[r2SCAN+rVV10] K3Bi2I6Br3 in P-3m1, (01-12) surface (remark: perhaps lowered by a distortion): surface energy = 0.1 J/m²
[r2SCANh] silver bismuth telluride in No. 166: volume = 30 Å³ per atom; vs observed: AgBiTe2 (P-3m1): volume = 29.89 Å³/atom (diffraction)
[r2SCAN+rVV10] Cd8Zn3PtTe12 in No. 1: volume = 32 Å³ per atom
[r²SCAN] LiBa3Ir2O9 in P63/mmc: volume = 14 Å³ per atom; vs observed: volume = 13.80 Å³/atom (diffraction)
[r2SCAN-L] PaCu2Ga2 in P4/nmm: density = 9.80 g/cm³, states at Fermi level = 0.65 per eV per atom
[r²SCAN] (121)-oriented ErNiIr surface in No. 74, without spin polarization: surface energy = 2.0 J/m²
[derived from HSE06, and from the study of doping limits (r2SCAN, against HSE06's band edges)] BaIn2Te4 in No. 66: span between the two doping limits = 1.79 eV
[r²SCAN] AgHg12Cd11O24 in C2/m, (010) surface: surface energy = 0.8 J/m²